{"compound": "uranium palladium antimonide (UPdSb2)", "space_group": "P4/nmm", "method": "DFT (r2SCAN)", "plasma frequency [eV]": 2.78, "root-mean-square Fermi velocity [×10⁵ m/s]": 3.56, "resistivity–mean free path product (ρλ) [×10⁻¹⁶ Ω m²]": 24.3, "ω_p,min [eV]": 1.84, "largest intraband plasma frequency [eV]": 3.14, "resistivity scaling figure of merit ρλ for the best axis [×10⁻¹⁶ Ω m²]": 19.8}
{"compound": "scandium hafnium niobium nitride (Sc3Hf3NbN8)", "space_group": "R-3m", "method": "DFT (r2SCAN)", "plasma frequency [eV]": 4.68, "root-mean-square Fermi velocity [×10⁵ m/s]": 8.05, "resistivity–mean free path product (ρλ) [×10⁻¹⁶ Ω m²]": 18.2, "ω_p,min [eV]": 4.66, "largest intraband plasma frequency [eV]": 4.72, "resistivity scaling figure of merit ρλ for the best axis [×10⁻¹⁶ Ω m²]": 17.7}
{"compound": "Sc-Hf compound Sc7Hf", "space_group": "Immm", "method": "DFT (r2SCAN)", "plasma frequency [eV]": 1.97, "root-mean-square Fermi velocity [×10⁵ m/s]": 1.79, "resistivity–mean free path product (ρλ) [×10⁻¹⁶ Ω m²]": 25.2, "ω_p,min [eV]": 1.17, "largest intraband plasma frequency [eV]": 2.71, "resistivity scaling figure of merit ρλ for the best axis [×10⁻¹⁶ Ω m²]": 13.7}
{"compound": "BaIrSi2", "space_group": "R-3m", "method": "DFT (r2SCAN)", "plasma frequency [eV]": 4.39, "root-mean-square Fermi velocity [×10⁵ m/s]": 4.99, "resistivity–mean free path product (ρλ) [×10⁻¹⁶ Ω m²]": 13.9, "ω_p,min [eV]": 3.12, "largest intraband plasma frequency [eV]": 4.90, "resistivity scaling figure of merit ρλ for the best axis [×10⁻¹⁶ Ω m²]": 11.6}
{"compound": "Pd3Pb2As", "space_group": "Cmc21", "method": "DFT (r2SCAN)", "plasma frequency [eV]": 3.51, "root-mean-square Fermi velocity [×10⁵ m/s]": 5.67, "resistivity–mean free path product (ρλ) [×10⁻¹⁶ Ω m²]": 24.4, "ω_p,min [eV]": 3.29, "largest intraband plasma frequency [eV]": 3.66, "resistivity scaling figure of merit ρλ for the best axis [×10⁻¹⁶ Ω m²]": 23.1}
{"compound": "lanthanum nickel germanide (La3Ni4Ge2)", "space_group": "C2/m", "method": "DFT (r2SCAN)", "plasma frequency [eV]": 2.59, "root-mean-square Fermi velocity [×10⁵ m/s]": 2.65, "resistivity–mean free path product (ρλ) [×10⁻¹⁶ Ω m²]": 22.1, "ω_p,min [eV]": 1.55, "largest intraband plasma frequency [eV]": 3.26, "resistivity scaling figure of merit ρλ for the best axis [×10⁻¹⁶ Ω m²]": 14.7}
{"compound": "Nb-Fe-Pt compound NbFe2Pt3", "space_group": "P4/mmm", "method": "DFT (r2SCAN)", "plasma frequency [eV]": 4.92, "root-mean-square Fermi velocity [×10⁵ m/s]": 5.39, "resistivity–mean free path product (ρλ) [×10⁻¹⁶ Ω m²]": 11.5, "ω_p,min [eV]": 2.33, "largest intraband plasma frequency [eV]": 5.80, "resistivity scaling figure of merit ρλ for the best axis [×10⁻¹⁶ Ω m²]": 8.22}
{"compound": "Ca-In-Bi compound CaIn2Bi2", "space_group": "Cmcm", "method": "r2SCAN+rVV10", "plasma frequency [eV]": 4.97, "root-mean-square Fermi velocity [×10⁵ m/s]": 8.13, "resistivity–mean free path product (ρλ) [×10⁻¹⁶ Ω m²]": 17.7, "ω_p,min [eV]": 2.83, "largest intraband plasma frequency [eV]": 5.77, "resistivity scaling figure of merit ρλ for the best axis [×10⁻¹⁶ Ω m²]": 13.5}
{"compound": "Co2PtTe6", "space_group": "P-31m", "method": "r2SCAN+rVV10", "plasma frequency [eV]": 4.34, "root-mean-square Fermi velocity [×10⁵ m/s]": 6.50, "resistivity–mean free path product (ρλ) [×10⁻¹⁶ Ω m²]": 18.3, "ω_p,min [eV]": 3.39, "largest intraband plasma frequency [eV]": 4.74, "resistivity scaling figure of merit ρλ for the best axis [×10⁻¹⁶ Ω m²]": 15.4}
{"compound": "Cu-Au-Ga compound Cu4Au5Ga2", "space_group": "C2/m", "method": "DFT (r2SCAN)", "plasma frequency [eV]": 6.38, "root-mean-square Fermi velocity [×10⁵ m/s]": 9.21, "resistivity–mean free path product (ρλ) [×10⁻¹⁶ Ω m²]": 11.6, "ω_p,min [eV]": 6.13, "largest intraband plasma frequency [eV]": 6.51, "resistivity scaling figure of merit ρλ for the best axis [×10⁻¹⁶ Ω m²]": 10.9}
{"compound": "Pd5PtBi2", "space_group": "Pbam", "method": "DFT (r2SCAN)", "plasma frequency [eV]": 3.76, "root-mean-square Fermi velocity [×10⁵ m/s]": 3.05, "resistivity–mean free path product (ρλ) [×10⁻¹⁶ Ω m²]": 13.2, "ω_p,min [eV]": 3.72, "largest intraband plasma frequency [eV]": 3.82, "resistivity scaling figure of merit ρλ for the best axis [×10⁻¹⁶ Ω m²]": 12.5}
{"compound": "hafnium titanium selenide (Hf2TiSe4)", "space_group": "C2/m", "method": "DFT (r2SCAN)", "plasma frequency [eV]": 2.02, "root-mean-square Fermi velocity [×10⁵ m/s]": 3.11, "resistivity–mean free path product (ρλ) [×10⁻¹⁶ Ω m²]": 43.0, "ω_p,min [eV]": 1.70, "largest intraband plasma frequency [eV]": 2.50, "resistivity scaling figure of merit ρλ for the best axis [×10⁻¹⁶ Ω m²]": 30.5}
{"compound": "La-Y-Cu compound LaY2Cu3", "space_group": "P4/mmm", "method": "DFT (r2SCAN)", "plasma frequency [eV]": 4.93, "root-mean-square Fermi velocity [×10⁵ m/s]": 5.50, "resistivity–mean free path product (ρλ) [×10⁻¹⁶ Ω m²]": 11.6, "ω_p,min [eV]": 4.13, "largest intraband plasma frequency [eV]": 5.28, "resistivity scaling figure of merit ρλ for the best axis [×10⁻¹⁶ Ω m²]": 10.2}
{"compound": "Nd5Co19B6", "space_group": "P6/mmm", "method": "DFT (r2SCAN)", "plasma frequency [eV]": 1.78, "root-mean-square Fermi velocity [×10⁵ m/s]": 1.75, "resistivity–mean free path product (ρλ) [×10⁻¹⁶ Ω m²]": 32.7, "ω_p,min [eV]": 1.64, "largest intraband plasma frequency [eV]": 1.85, "resistivity scaling figure of merit ρλ for the best axis [×10⁻¹⁶ Ω m²]": 28.4}
{"compound": "Sc5CoPd4", "space_group": "P4/mmm", "method": "DFT (r2SCAN)", "plasma frequency [eV]": 5.38, "root-mean-square Fermi velocity [×10⁵ m/s]": 5.96, "resistivity–mean free path product (ρλ) [×10⁻¹⁶ Ω m²]": 10.7, "ω_p,min [eV]": 4.33, "largest intraband plasma frequency [eV]": 5.84, "resistivity scaling figure of merit ρλ for the best axis [×10⁻¹⁶ Ω m²]": 9.32}
{"compound": "Sr4Zn2GaSi5", "space_group": "P-6m2", "method": "DFT (r2SCAN)", "plasma frequency [eV]": 3.75, "root-mean-square Fermi velocity [×10⁵ m/s]": 6.08, "resistivity–mean free path product (ρλ) [×10⁻¹⁶ Ω m²]": 23.0, "ω_p,min [eV]": 0.30, "largest intraband plasma frequency [eV]": 4.58, "resistivity scaling figure of merit ρλ for the best axis [×10⁻¹⁶ Ω m²]": 15.4}
{"compound": "Sc4AsS2", "space_group": "Cmcm", "method": "DFT (r2SCAN)", "plasma frequency [eV]": 2.14, "root-mean-square Fermi velocity [×10⁵ m/s]": 2.49, "resistivity–mean free path product (ρλ) [×10⁻¹⁶ Ω m²]": 28.6, "ω_p,min [eV]": 2.07, "largest intraband plasma frequency [eV]": 2.28, "resistivity scaling figure of merit ρλ for the best axis [×10⁻¹⁶ Ω m²]": 23.8}
{"compound": "Ca-Ni-Ru compound CaNiRu", "space_group": "Imma", "method": "DFT (r2SCAN)", "plasma frequency [eV]": 4.69, "root-mean-square Fermi velocity [×10⁵ m/s]": 4.25, "resistivity–mean free path product (ρλ) [×10⁻¹⁶ Ω m²]": 10.8, "ω_p,min [eV]": 3.13, "largest intraband plasma frequency [eV]": 6.31, "resistivity scaling figure of merit ρλ for the best axis [×10⁻¹⁶ Ω m²]": 6.64}
{"compound": "dysprosium ruthenium germanide (Dy3Ru2Ge3)", "space_group": "Cmcm", "method": "DFT (r2SCAN)", "plasma frequency [eV]": 2.17, "root-mean-square Fermi velocity [×10⁵ m/s]": 2.98, "resistivity–mean free path product (ρλ) [×10⁻¹⁶ Ω m²]": 33.5, "ω_p,min [eV]": 1.79, "largest intraband plasma frequency [eV]": 2.74, "resistivity scaling figure of merit ρλ for the best axis [×10⁻¹⁶ Ω m²]": 22.6}
{"compound": "ordered Mg0.5Zn0.5Pt", "space_group": "I4/mmm", "method": "DFT (r2SCAN)", "plasma frequency [eV]": 7.27, "root-mean-square Fermi velocity [×10⁵ m/s]": 11.5, "resistivity–mean free path product (ρλ) [×10⁻¹⁶ Ω m²]": 11.1, "ω_p,min [eV]": 6.60, "largest intraband plasma frequency [eV]": 8.44, "resistivity scaling figure of merit ρλ for the best axis [×10⁻¹⁶ Ω m²]": 8.35}
{"compound": "barium platinum germanide (BaPt3Ge3)", "space_group": "Pm-3n", "method": "DFT (r2SCAN)", "plasma frequency [eV]": 3.15, "root-mean-square Fermi velocity [×10⁵ m/s]": 4.35, "resistivity–mean free path product (ρλ) [×10⁻¹⁶ Ω m²]": 23.6}
{"compound": "cubic quadruple perovskite SrMn7O12", "method": "r2SCAN+U", "plasma frequency [eV]": 2.76, "root-mean-square Fermi velocity [×10⁵ m/s]": 4.95, "resistivity–mean free path product (ρλ) [×10⁻¹⁶ Ω m²]": 32.1, "degree of spin polarization of the current [%]": 100}
{"compound": "tantalum niobium selenide (TaNbSe)", "space_group": "P4/nmm", "method": "r2SCAN+rVV10", "plasma frequency [eV]": 3.06, "root-mean-square Fermi velocity [×10⁵ m/s]": 3.44, "resistivity–mean free path product (ρλ) [×10⁻¹⁶ Ω m²]": 20.5, "ω_p,min [eV]": 2.37, "largest intraband plasma frequency [eV]": 3.35, "resistivity scaling figure of merit ρλ for the best axis [×10⁻¹⁶ Ω m²]": 17.7}
{"compound": "titanium tungsten carbide (Ti3WC4)", "space_group": "I4/mmm", "method": "DFT (r2SCAN)", "plasma frequency [eV]": 5.22, "root-mean-square Fermi velocity [×10⁵ m/s]": 6.21, "resistivity–mean free path product (ρλ) [×10⁻¹⁶ Ω m²]": 11.6, "ω_p,min [eV]": 4.11, "largest intraband plasma frequency [eV]": 5.69, "resistivity scaling figure of merit ρλ for the best axis [×10⁻¹⁶ Ω m²]": 9.92}
{"compound": "quaternary Heusler VFeCoAl", "space_group": "F-43m", "method": "DFT (r2SCAN)", "plasma frequency [eV]": 3.47, "root-mean-square Fermi velocity [×10⁵ m/s]": 3.98, "resistivity–mean free path product (ρλ) [×10⁻¹⁶ Ω m²]": 17.0}
{"compound": "Nb-V-Ru compound Nb2V3Ru", "space_group": "R-3m", "method": "DFT (r2SCAN)", "plasma frequency [eV]": 3.87, "root-mean-square Fermi velocity [×10⁵ m/s]": 3.42, "resistivity–mean free path product (ρλ) [×10⁻¹⁶ Ω m²]": 12.1, "ω_p,min [eV]": 3.65, "largest intraband plasma frequency [eV]": 4.28, "resistivity scaling figure of merit ρλ for the best axis [×10⁻¹⁶ Ω m²]": 10.2}
{"compound": "Ta-Sn compound TaSn2", "space_group": "I4/mcm", "method": "DFT (r2SCAN)", "plasma frequency [eV]": 5.18, "root-mean-square Fermi velocity [×10⁵ m/s]": 6.11, "resistivity–mean free path product (ρλ) [×10⁻¹⁶ Ω m²]": 12.3, "ω_p,min [eV]": 4.96, "largest intraband plasma frequency [eV]": 5.58, "resistivity scaling figure of merit ρλ for the best axis [×10⁻¹⁶ Ω m²]": 11.3}
{"compound": "yttrium cobalt silicide (YCo4Si)", "space_group": "P-6m2", "method": "DFT (r2SCAN)", "plasma frequency [eV]": 4.25, "root-mean-square Fermi velocity [×10⁵ m/s]": 4.14, "resistivity–mean free path product (ρλ) [×10⁻¹⁶ Ω m²]": 13.3, "ω_p,min [eV]": 3.75, "largest intraband plasma frequency [eV]": 5.10, "resistivity scaling figure of merit ρλ for the best axis [×10⁻¹⁶ Ω m²]": 13.1}
{"compound": "bismuth titanium sulfide (BiTiS3)", "space_group": "Pnma", "method": "r2SCAN+rVV10", "plasma frequency [eV]": 0.71, "root-mean-square Fermi velocity [×10⁵ m/s]": 1.37, "resistivity–mean free path product (ρλ) [×10⁻¹⁶ Ω m²]": 155, "ω_p,min [eV]": 0.47, "largest intraband plasma frequency [eV]": 1.02, "resistivity scaling figure of merit ρλ for the best axis [×10⁻¹⁶ Ω m²]": 87.4}
{"compound": "yttrium gallium silicide (Y4Ga5Si2)", "space_group": "P2/m", "method": "DFT (r2SCAN)", "plasma frequency [eV]": 3.68, "root-mean-square Fermi velocity [×10⁵ m/s]": 4.84, "resistivity–mean free path product (ρλ) [×10⁻¹⁶ Ω m²]": 18.8, "ω_p,min [eV]": 3.52, "largest intraband plasma frequency [eV]": 3.92, "resistivity scaling figure of merit ρλ for the best axis [×10⁻¹⁶ Ω m²]": 17.5}
{"compound": "ordered VGa0.25Al0.75", "space_group": "C2/m", "method": "DFT (r2SCAN)", "plasma frequency [eV]": 3.27, "root-mean-square Fermi velocity [×10⁵ m/s]": 4.06, "resistivity–mean free path product (ρλ) [×10⁻¹⁶ Ω m²]": 19.5, "ω_p,min [eV]": 2.73, "largest intraband plasma frequency [eV]": 3.69, "resistivity scaling figure of merit ρλ for the best axis [×10⁻¹⁶ Ω m²]": 15.4}
{"compound": "ThCr2Si2-type BaNi2As2", "method": "DFT (r2SCAN)", "plasma frequency [eV]": 4.55, "root-mean-square Fermi velocity [×10⁵ m/s]": 4.78, "resistivity–mean free path product (ρλ) [×10⁻¹⁶ Ω m²]": 11.7, "ω_p,min [eV]": 2.64, "largest intraband plasma frequency [eV]": 5.25, "resistivity scaling figure of merit ρλ for the best axis [×10⁻¹⁶ Ω m²]": 8.95, "experiment": "plasma energy 4.67 eV (single crystal, in the basal plane, 300 K, reflectance)"}